Calculated properties

Q: What does r2SCAN give for the vanadium chromium germanide V6CrGe (space group No. 143)?
A: The average volume per atom is 13.1 Å^3/atom.

Q: What does HSE06 give for Ni2Si (space group Fm-3m)?
A: The average volume per atom is 12.0 Å^3/atom.
Experimentally, Ni2Si (P63/mmc) has a volume of 10.51 Å³/atom (diffraction).

Q: What does MACE-MPA-0 (machine-learned potential) give for intermetallic Fe5Ni6Al (space group No. 71)?
A: The average volume per atom is 11.5 Å^3/atom.

Q: What does rVV10 give for C5H7N11O6 (space group No. 2) (at 1 GPa)?
A: The average volume per atom is 9.3 Å^3/atom.
Measurements on C5H7N11O6 (P-1) at ambient pressure find a volume of 9.97 Å³/atom (150 K, diffraction).

Q: What does LDA give for Sr3WO6 (tristrontium tungstate) (space group No. 225) (at 3 GPa)?
A: The average volume per atom is 14.4 Å^3/atom.

Task: estimate the r2SCAN result for the gold indium germanide Au6InGe (space group No. 139).
Answer: average volume per atom 18.5 Å^3/atom

Task: estimate the GFN1-xTB (tight binding) result for CSi4 (space group No. 44).
Answer: average volume per atom 17.0 Å^3/atom

Q: What does MS-B86bl give for γ-Nb4N3?
A: The average volume per atom is 11.8 Å^3/atom.

Task: estimate the r2SCAN result for the lanthanum yttrium scandium oxide LaY4ScO9 (space group No. 8).
Answer: average volume per atom 13.8 Å^3/atom

Q: What does PBEsol give for Ti2Ta3V3 (space group Immm)?
A: The average volume per atom is 15.6 Å^3/atom.

Task: estimate the HSE06 result for CaGe2O5 (space group P-1) (at 12 GPa).
Answer: average volume per atom 10.5 Å^3/atom
Measurements on CaGe2O5 (P-1) at ambient pressure find a volume of 11.35 Å³/atom (diffraction).

Q: What does SG4 give for the cesium rubidium lithium arsenide CsRbLi4As2 (space group No. 25)?
A: The average volume per atom is 25.4 Å^3/atom.